Within HSE06 hybrid DFT, MgZnGe<sub>2</sub>O<sub>6</sub> (R3, no. 146) is found to have a computed band gap of 4.90 eV.
sigma-Ta2Al (P42/mnm) (at 5 GPa) was studied in DFT (PBEsol), where its volume equals 16.2 Å³ per atom.
Within PBE+D3(BJ), zirconium(III) chloride (P6<sub>3</sub>/mcm, no. 193) (-1.2% biaxial strain in the (10-10) plane) is found to have a volume of 25.3 Å³ per atom. In experiments on unstrained ZrCl3 (C2/m), the volume is 40.84 Å³/atom (diffraction).
W3MoS3Se5 (Cm) (+0.8% biaxial strain in the (100) plane) was studied in GFN1-xTB (tight binding), where its computed smallest direct gap equals 1.630 eV.
Within PET-OMAD-S (machine-learned potential), Hf<sub>2</sub>CS MAX phase is found to have a volume of 14.5 Å³ per atom.
Na<sub>9</sub>Ga<sub>4</sub> (Cmcm, no. 63) (-4.5% biaxial strain in the (001) plane, other dimensions held) was studied in r²SCAN+D4, where its density of states within about 0.4 eV of the Fermi level equals 0.408 states/eV per atom.
VSnS3Se (P3m1) was studied in r2SCAN meta-GGA, where its density of states within about 0.2 eV of the Fermi level equals 0.446 states/eV per atom, its spin polarisation near the Fermi level equals 73.58 % and its largest spin moment on one atom equals 1.375 μB.
Within PET-OMat-S (machine-learned potential), Pb<sub>2</sub>SnNbO<sub>6</sub> (P4/mmm, no. 123) is found to have a volume of 14.2 Å³ per atom.
Within DFT (PBE), TiMoRe<sub>2</sub> (Fm-3m, no. 225) (-1% biaxial strain in the (110) plane) is found to have a density of 14.22 g/cm³, a mean distance to the nearest neighbour of 2.678 Å, a shortest distance from Mo to its first shell of neighbours of 2.679 Å, a longest distance from Mo to its first shell of neighbours of 2.711 Å and a strain normal to the (110) plane of 0.815 %.
ordered In<sub>0.75</sub>Ga<sub>0.25</sub>Se (P3m1, no. 156) (+1.5% uniaxial strain along [1-100]) was studied in PBE+D3(BJ), where its lattice constant a equals 4.003 Å, its lattice constant c equals 16.54 Å, its density equals 5.332 g/cm³, its mean distance to the nearest neighbour equals 2.619 Å, its shortest distance from Ga to its first shell of neighbours equals 2.540 Å and its longest distance from Ga to its first shell of neighbours equals 2.628 Å.
PtPdGe<sub>2</sub> (Pmn2<sub>1</sub>, no. 31) (+2% uniaxial strain along [100]) was studied in DFT-LDA, where its density of states within about 0.2 eV of the Fermi level equals 0.296 states/eV per atom.
Within DFT (PBE), BaSrRu2O6 (Amm2) is found to have a net magnetic moment of 0.10 μB per atom.
BaSrZr2O6 (Pmm2) was studied in LAK (remark: doubtful), where its hole mass (harmonic mean over directions) equals 1.333 m_e.
Li4Fe4As3Bi (P4mm) was studied in MACE-MPA-0 (machine-learned potential), where its lowest optical phonon at the zone centre (negative if imaginary) equals 63.16 cm⁻¹.
Within DFT (PBEsol), Ag<sub>5</sub>FI<sub>4</sub> (I4/mmm, no. 139) is found to have a formation energy of -0.35 eV per atom.
aluminium orthophosphate (I-4, no. 82) was studied in PBE+D3(BJ)-ATM (remark: without LO-TO splitting), where its highest zone-center phonon frequency equals 1066 cm⁻¹.
ZrNCl (R-3m) (-4.5% biaxial strain in the (0001) plane) was studied in r²SCAN+D3(BJ), where its hole mass (harmonic mean over directions) equals 0.779 m_e, its energy relative to the unstrained cell equals 62.45 meV/atom and its mean in-plane stress, positive in tension equals -13.71 GPa.
Within PET-OMAD-S (machine-learned potential), Li<sub>2</sub>AuAgCd<sub>4</sub> (R3m, no. 160) is found to have a volume of 17.6 Å³ per atom.
MoNiSi (F-43m, no. 216) was studied in r2SCAN meta-GGA, where its net magnetic moment equals 0.61 μB per atom.
Hf<sub>3</sub>VS<sub>8</sub> (P2/m, no. 10) (-1% uniaxial strain along [010]) was studied in PBE+D3(BJ), where its longest distance from V to its first shell of neighbours equals 2.426 Å and its mean transverse strain equals 0.185 %.
ordered Mg<sub>0.2</sub>Zn<sub>0.8</sub>O (I-4m2, no. 119) was studied in SCAN, where its mean electron effective mass equals 0.23 electron masses.
Within DFT (PBEsol), Pb<sub>3</sub>Si<sub>4</sub>C<sub>5</sub>Ge<sub>2</sub> (Cm, no. 8) is found to have a density of states within about 0.4 eV of the Fermi level of 0.264 states/eV per atom.
Within DFT (PBEsol), Ti2Si3C5 (P3m1) (-1% uniaxial strain along [0001]) is found to have a lattice constant a of 3.176 Å, a lattice constant c of 12.89 Å, a density of 3.541 g/cm³, a mean distance to the nearest neighbour of 1.913 Å, a shortest distance from Si to its first shell of neighbours of 1.853 Å and a longest distance from Si to its first shell of neighbours of 1.929 Å.
Within DFT (PBE), Ca<sub>2</sub>HfZrO<sub>6</sub> (Fm-3m, no. 225) is found to have a volume of 14.0 Å³ per atom.